Simulation summary

We ran optB88-vdW on C₂₀H₁₆Br₄FeS₈Se₈ (P1̄) (-2.4% biaxial strain in the (010) plane) and found that its magnetization M is 0.1 μ_B/atom.
When MnPtSe₄ (C2/m) is calculated with rev-vdW-DF2, the magnetization M is 0.4 μ_B/atom.
When FeAgO₄ (I4̄) (+1.6% biaxial strain in the (100) plane) is calculated with MN15-L, the magnetization M is 0.2 μ_B/atom.
We ran hybrid DFT (HSE06) on UCu₂Ge₂ (I4/mmm) and found that its magnetization M is 0.5 μ_B/atom. In experiments on it, the saturation moment per atom is 0.348 μB (single crystal, 2 K, SQUID magnetometry).
When C₁₀H₁₀FeN₄O₁₀ (P1̄) (at 1.5 GPa) is calculated with rev-vdW-DF2+SOC, the magnetization M is 0.1 μ_B/atom.
We ran DFT (r2SCAN) on MnNi₇ (R3̄m) and found that its magnetization M is 0.5 μ_B/atom.
When Fe₅Ni₆Ge (Immm) is calculated with SOGGA11, the magnetization M is 1.3 μ_B/atom.
When Lu2Fe2O3Se2 (I4/mmm) (on the lattice of Pr2Fe2O3Se2) is calculated with DFT-PBEsol, the magnetization M is 0.8 μ_B/atom.
When MgMnRu₄Ga₂ (P4/mmm) is calculated with GAM (remark: doubtful), the magnetization M is 0.1 μ_B/atom.
We ran DFT-PBEsol on CoFe₈Ni₃ (P2/m) and found that its magnetization M is 2.0 μ_B/atom.
We ran HSE12s on CoIn₂TiO₆ (R3) and found that its magnetization M is 0.3 μ_B/atom.
When VN₄ (P1̄) is calculated with LDA+SOC (remark: not the ground state), the magnetization M is 0.3 μ_B/atom.
We ran revTPSS on MnRh2Al4 (R-3m) (on the lattice of MnCo2Al4) and found that its magnetization M is 0.4 μ_B/atom.
We ran HSE12 on IrNi₆Au (P4/mmm) and found that its magnetization M is 0.8 μ_B/atom.
When Mn₂Pd₂Ni₃ (C2/m) is calculated with DFT (r2SCAN), the magnetization M is 1.5 μ_B/atom.
When TiCr₂Pd₉ (P4/mmm) is calculated with DFT-PBEsol, the magnetization M is 0.5 μ_B/atom.
We ran vdW-DF on Mn₄Pd₄Pt₅ (I4/m) and found that its magnetization M is 1.3 μ_B/atom.
When Co₄NiAl₃ (P4mm) (+3.38% shear strain between [001] and [100]) is calculated with DFT-PBEsol, the magnetization M is 0.6 μ_B/atom.
We ran DFT (LDA) on TiFe₂Al (P4/mmm) and found that its magnetization M is 0.0 μ_B/atom. When TiFe2Al (phase not stated) is measured, the saturation moment per atom is 0.0275 μB (4.2 K).
We ran DSH on spinel magnesium chromite (remark: not the ground state) and found that its magnetization M is 0.9 μ_B/atom.
We ran DFT (r2SCAN) on RbCeS₂ (R3̄m) (+2.25% shear strain between [11-20] and [0001]) and found that its magnetization M is 0.2 μ_B/atom.
When W₂FeB₂ (P4/mbm) (+1.5% uniaxial strain along [001], other dimensions held) is calculated with PBEsol+SOC, the magnetization M is 0.3 μ_B/atom.
We ran HSE12s on lead manganese tungstate (Pb₂MnWO₆) (Fm3̄m) and found that its magnetization M is 0.5 μ_B/atom.
When UFe₂Si₂ (I4/mmm) is calculated with DFT-PBEsol, the magnetization M is 0.1 μ_B/atom.
We ran DFT (r2SCAN) on Co₂PtCu₄ (P1) and found that its magnetization M is 0.6 μ_B/atom.
When Ba₂SrRuS₆ (I4/m) (at 1.5 GPa) is calculated with hybrid DFT (HSE06), the magnetization M is 0.0 μ_B/atom.
We ran OFR2 on MnRu₃Al₂ (P4/mmm) (on the lattice of MnCo3Al2) and found that its magnetization M is 0.3 μ_B/atom.
We ran AM05 on Pt₃FeNi₄ (Pmm2) and found that its magnetization M is 0.8 μ_B/atom.
When KFeTa₂O₆ (Fm3̄m) is calculated with DFT (r2SCAN) (remark: not the ground state; doubtful: the run may have ended in a false, metastable or unconverged electronic or spin state), the magnetization M is 0.3 μ_B/atom.
We ran r²SCAN+SOC on Ca2RhO4 (I4/mmm) and found that its magnetization M is 0.1 μ_B/atom.
When gamma′-tetracobalt nitride (+2.25% biaxial strain in the (001) plane) is calculated with DFT-PBEsol, the magnetization M is 1.3 μ_B/atom.
When NaFeCr2O8 (C2/m) is calculated with DFT (r2SCAN), the magnetization M is 0.4 μ_B/atom.